Crystal & Symmetry & Case & Method & Mean atomic volume [Å³ per atom] & measured \\
\hline
cubic antimony (Sb) & Pm-3m & at 0.5 GPa & RPBE & 31.2 & Sb (Pm-3m) at ambient pressure: volume 31.55 Å³/atom (diffraction) \\
NaAlNBr & R3m & - & PET-MAD-S 1.6 (machine-learned potential) & 23.4 & - \\
orthorhombic GaAlPAs & Pmc2₁ & at 2 GPa & GFN1-xTB (tight binding) & 21.6 & - \\
cubic cobalt monosilicide (CoSi) & Fm-3m & - & GFN1-xTB (tight binding) & 13.0 & - \\
half-Heusler titanium nickel tin & - & - & DFT-LDA & 16.5 & volume 17.44 Å³/atom (diffraction) \\
hexagonal CuSc₂S₃Se & P-6m2 & -1.5% uniaxial strain along [11-20] & PBE+D3(BJ) & 20.8 & - \\
cubic TaCdSbO₆ & F-43m & - & LDA+U & 13.1 & - \\
Hf3Zr2N5 & Immm & -4.5% uniaxial strain along [010] & PET-OMAD-S (machine-learned potential) & 11.2 & - \\
hexagonal CoRh & P-6m2 & - & DFT (PBEsol) & 12.3 & - \\
cubic Pa₃Sb₄ & I-43d & +1% uniaxial strain along [110] & r2SCAN meta-GGA & 27.4 & - \\
trigonal Sn₃S₂Se₄ & P-3m1 & P-3m1 order with 17% unlike pairs & PET-OMat-S+D3(BJ) (machine-learned potential) & 24.6 & - \\
InAs2AlN4 & P-4m2 & - & PET-OMat-S (machine-learned potential) & 13.9 & - \\
trigonal Sn₂WS₆ & P-3m1 & - & rVV10 & 21.9 & - \\
Nb2AsP & Imm2 & - & AM05 & 16.4 & - \\
Cu2CdSiSe4 & I-4 & +1.2% biaxial strain in the (001) plane & DFT (PBEsol) & 22.3 & - \\
cubic diamond (carbon) & - & - & WC & 5.6 & volume 5.67 Å³/atom (323 K, diffraction) \\
rock-salt TiN & Fm-3m & at 12 GPa & DFT (PBE) & 9.2 & TiN (Fm-3m) at ambient pressure: volume 9.51 Å³/atom (diffraction) \\
cubic zinc arsenide (Zn₃As₂) & Pn-3m & - & PET-MAD-S 1.6 (machine-learned potential) & 20.0 & volume 19.61 Å³/atom (diffraction) \\
Cd3Y2In3 & P-6m2 & - & DFT (PBEsol) & 25.7 & - \\
Co4HfAl3 & Im-3m & - & r2SCAN meta-GGA & 12.5 & - \\
cubic perovskite yttrium orthoaluminate & Pm-3m & at 2 GPa & DFT (PBE) & 10.1 & YAlO3 (P63/mmc) at ambient pressure: volume 12.34 Å³/atom (diffraction) \\
orthorhombic ZrSi₂O₆ & C222 & +1% uniaxial strain along [100] & PET-OMAD-S (machine-learned potential) & 17.2 & - \\
tetragonal AgRbO & P4/nmm & - & DFT-LDA & 22.0 & AgRbO (I-4m2): volume 24.55 Å³/atom (diffraction) \\
tetragonal SnPb₂Se₃ & I4/mmm & at 1 GPa & DFT (PBEsol) & 27.1 & - \\
Li2AgSn & F-43m & - & DFT (PBEsol) & 17.0 & volume 17.58 Å³/atom (diffraction) \\
TiW3 & P2/m & - & DFT-LDA & 15.2 & - \\
monoclinic NbTa₃O₁₀ & Pm & - & MACE-MPA-0 (machine-learned potential) & 14.3 & - \\
trigonal ZnCdSeTe & P3m1 & -1% biaxial strain in the (0001) plane & Stillinger-Weber (force field) & 27.5 & - \\
orthorhombic ZnPbSeTe & Pmm2 & - & DFT-LDA & 28.0 & - \\
cubic MoCaSr₂O₆ & Fm-3m & at 6 GPa & CHGNet 0.3.0 (machine-learned potential) & 13.9 & MoCaSr2O6 (P21/c) at ambient pressure: volume 13.79 Å³/atom (diffraction) \\
rhombohedral CdHgSr₄Ge₂ & R-3m & -3% biaxial strain in the (11-20) plane & SevenNet-l3i5 (machine-learned potential) & 29.5 & - \\
trigonal Zn₅CdS₅Se & P3m1 & - & DFT (PBE) & 21.7 & - \\